Calculated properties

Within HSE06, TlScS<sub>2</sub> (P6<sub>3</sub>/mmc) is found to have a calculated E<sub>g</sub>^dir of 2.65 eV and a calculated fundamental gap including spin–orbit effects of 1.24 eV. As measured, it has a band gap of 1.51 eV (optical). Within PBEsol, Ta2Cr2C3 (C2/m) is found to have a cell volume per atom of 11 Å3/atom. the Ba<sub>2</sub>Pd<sub>5</sub>Sn<sub>3</sub> (010) surface (Ibam) was studied in the study of adsorption in HSE06 (starting from r2SCAN's structures), where its adsorption energy E<sub>ads</sub> of H at the HSE06 level equals -0.526 eV, its CO adsorption energy (HSE06) equals -1.33 eV and its HSE06-calculated ΔE_H* − ΔE_CO* equals 0.81 eV. Within r²SCAN, PrCoGe (P4/nmm) is found to have a modulus of rigidity (G) of 43 GPa and a Young modulus of 108 GPa. Within HSE06, Sr<sub>4</sub>SnN<sub>4</sub> (P-1) is found to have a calculated bandgap energy of 1.7 eV. Gd3TaO7 (Cmcm) was studied in r²SCAN (remark: the magnetic order is undecided), where its net magnetic moment μ equals 0.6 μB/atom. Within r²SCAN, Mo<sub>3</sub>Rh<sub>4</sub> (Immm) is found to have a bulk modulus B<sub>0</sub> of 287 GPa. Within r²SCAN, the Mg<sub>4</sub>ScAl<sub>3</sub>Cr<sub>4</sub>S<sub>16</sub> (11-2) surface (P2/m) is found to have a surface energy γ of 1.0 J m-2. the Zr<sub>2</sub>BeSi (111) surface (P2<sub>1</sub>/m) was studied in r²SCAN, where its surface energy γ equals 2.0 J m-2. ZrMoO4 (P2/c) was studied in r2SCAN+U, where its E<sub>f</sub> equals -2.9 eV per atom. sulvanite-type Cu<sub>3</sub>VSe<sub>4</sub> was studied in DD-r2SCANH with spin-orbit coupling, where its calculated bandgap energy equals 1.8 eV. Fe<sub>3</sub>Ni<sub>3</sub>P<sub>2</sub> (C2) was studied in r²SCAN, where its net magnetic moment μ equals 0.0 μB/atom.